Calculations on CeAgO (P4/nmm) with DFT-HSE06 yield a net spin moment of 0.32 μB/atom.
Calculations on GaO₆RuSr₂ (Fm3̄m) with HSE12s (remark: not the ground state) yield a net spin moment of 0.30 μB/atom.
Calculations on CsTe₂V (C2/c) with HSE12s yield a net spin moment of 0.50 μB/atom.
Calculations on spinel MgO₄V₂ (Fd3̄m) (under uniaxial strain of -0.8% in the [001] direction) with r²SCAN+rVV10 (remark: not the ground state) yield a net spin moment of 0.57 μB/atom.
With DFT-PBEsol, we obtain for F₆HgRh (R3̄) a net spin moment of 0.12 μB/atom.
With optB88-vdW, we obtain for γ′-AlNi₃ (Pm3̄m) a net spin moment of 0.17 μB/atom. Experiment gives it a saturation moment per atom of 0.0575 μB (L12).
With LAK, we obtain for L12 Fe₃Ga ((001)-plane biaxial strain: +2%, cell clamped out of plane) a net spin moment of 2.02 μB/atom.
With HSE12s, we obtain for Ni₂Pt₇ (P3̄1m) (+2.4% isotropic strain within the (112̄0) plane) a net spin moment of 0.63 μB/atom.
With r²SCAN+SOC, we obtain for MnPbPd₂ (Fm3̄m) (+2.4% isotropic strain within the (001) plane) a net spin moment of 1.12 μB/atom.
With r²SCAN+rVV10, we obtain for LaCo3Pd2 (Cmmm) (-1% uniaxial strain along [010]) a net spin moment of 0.84 μB/atom.
With DFT-r2SCAN, we obtain for Co₃Fe₆GeSi₂ (C2/m) a net spin moment of 1.68 μB/atom.
Calculations on CoMo₃ (Pm3̄n) with DFT-r2SCAN (remark: doubtful) yield a net spin moment of 0.55 μB/atom.
Calculations on Ir₂MnTa (I4̄m2) with r²SCAN+rVV10 (remark: not the ground state) yield a net spin moment of 0.83 μB/atom.
With BEEF-vdW, we obtain for Ag₂Co₃Sn (C2/m) a net spin moment of 0.86 μB/atom.
With DFT-r2SCAN, we obtain for Ba₂BiO₆Os (R3̄) (under an applied pressure of 3 GPa) (remark: not the ground state) a net spin moment of 0.30 μB/atom.
Calculations on Au₂CoIrSr₈ (I4/mmm) with DFT-PBEsol yield a net spin moment of 0.01 μB/atom.
With rev-vdW-DF2, we obtain for hexagonal FeGe (P6/mmm) (under uniaxial strain of -3.6% in the [11̄00] direction) a net spin moment of 0.68 μB/atom. When unstrained FeGe (cubic B20, P213) is measured, the saturation moment per atom is 0.5 μB.
Calculations on CoMnSe₂ (P4̄m2) with SCAN+rVV10 yield a net spin moment of 1.81 μB/atom.
With mBEEF, we obtain for Co₃Mn₄Ni (Im3̄m) a net spin moment of 2.20 μB/atom.
Calculations on Al₂CoCu (P4/mmm) (in the unit cell of TiCuAl₂) with SCAN yield a net spin moment of 0.32 μB/atom.
With DFT-r2SCAN, we obtain for CoCuNi (P4mm) a net spin moment of 0.81 μB/atom.
Calculations on GdY3Ir6Ga2 (R3m) with DFT-r2SCAN yield a net spin moment of 0.59 μB/atom.
With DFT-PBEsol, we obtain for CoPd5 (P-62m) a net spin moment of 0.65 μB/atom.
With WC, we obtain for Cs2CoF6 (Fm-3m) a net spin moment of 0.11 μB/atom.
With DFT-PBEsol, we obtain for Mn₅Sn (Cmmm) (in the unit cell of Mn₅Ge) a net spin moment of 0.51 μB/atom.
With DFT-PBEsol, we obtain for Al₃CoMn₂ (P4/mmm) a net spin moment of 0.75 μB/atom.
Calculations on HfMnPd₂ (I4/mmm) with DFT-r2SCAN yield a net spin moment of 1.02 μB/atom.
Calculations on BaCoIn₃ (Pm3̄m) (in the unit cell of BaRuIn₃) with DFT-PBEsol (remark: doubtful) yield a net spin moment of 0.00 μB/atom.
Calculations on S₃SeTiV (Cm) with HSE03 yield a net spin moment of 0.20 μB/atom.
Calculations on Co₂In₂Sr (I4/mmm) (in the unit cell of SrIr₂In₂) with DFT-HSE06 yield a net spin moment of 0.65 μB/atom.
With WC, we obtain for Pt₂Ta₅V (P4̄m2) a net spin moment of 0.07 μB/atom.
Calculations on CmCo2 (Fd-3m) (on the lattice of CmPt2) with DFT (LDA) yield a net spin moment of 3.00 μB/atom.